First-principles data

According to r2SCAN, Hf₂Sn (I4/mmm, #139) has a mean atomic volume of 21.7 Å³ per atom.
At the r2SCAN level, Zn₂SiGeP₄ (Pm, #6) (1/1 superlattice) shows a heat of formation of -0.23 eV per atom.
According to PET-OMat-S (machine-learned potential), Mn4Al2InGa (P4/mmm) (1 + 1 superlattice) has a VRH shear modulus G of 68.55 GPa, an E_Hill of 169.6 GPa, a second-order elastic constant C11 of 183.6 GPa, a second-order elastic constant C12 of 86.49 GPa, a second-order elastic constant C13 of 73.22 GPa and a second-order elastic constant C33 of 143.3 GPa.
According to SCAN, Ta₂Zr₂In₂AlGa (P4mm, #99) (1/1 superlattice) has a calculated electronic band gap of 0.00 eV.
According to PET-OMat-S (machine-learned potential), CrB-type vanadium monoboride (Cmcm, #63) has a heat of formation of -0.84 eV per atom. Experimentally, it has a formation enthalpy of -138.49 kJ/mol (298 K).
At the PET-OMat-S (machine-learned potential) level, ZrSnSe₂S₂ (C2, #5) (1/1 superlattice) shows a VRH shear modulus G of 6.13 GPa, an E_Hill of 14.86 GPa, a maximum phonon frequency at Γ (simulation cell) of 350.5 cm^-1, a polycrystalline Poisson's ratio ν (Hill average) of 0.212, a longitudinal acoustic velocity (polycrystalline average) of 2.165 km/s and a shear sound speed (polycrystalline) of 1.308 km/s.
At the PBEsol level, Zn₂Cd₂S₂SeTe (C2, #5) (1/1 superlattice) shows a lowest photon energy hν with α ≥ 10 μm⁻¹ of 2.531 eV, a R(589 nm) of 25.92 %, an index of refraction at 589 nm of 3.049, an extinction coefficient at 589 nm of 0.262, an index of refraction at 193 nm of 2.034 and an extinction coefficient at 193 nm of 2.046.
According to r2SCAN-L, rocksaline MgMoN₂ has a mean atomic volume of 9.7 Å³ per atom. As measured, MgMoN2 (P63/mmc) has a volume of 9.68 Å³/atom (298 K, diffraction).
At the PBEsol level, BaSrMg₆Ag₄ (Pmmm, #47) (1/1 superlattice) shows a mean atomic volume of 24.0 Å³ per atom.
At the vdW-DF3-opt2 level, Pd₆SnPb (R3̄m, #166) (2/2 superlattice) (remark: doubtful: it includes the strain energy of another functional's geometry) shows a heat of formation of -0.40 eV per atom.
According to PBEsol, Au₄TiCu (Amm2, #38) (1/1 superlattice) has a heat of formation of -0.17 eV per atom.
At the r2SCAN level, CoSn2 (I4/mcm) shows a cell parameter a of 6.312 Å, a unit-cell edge length c of 5.425 Å, a density ρ of 9.106 g/cc, a mean nearest-neighbour distance of 2.714 Å and an average distance from Sn to its 15 nearest neighbors of 3.138 Å. Experimentally, CoSn2 (I4/mcm) has a = 6.36, c = 5.45 Å (CuAl2 type, X-ray diffraction).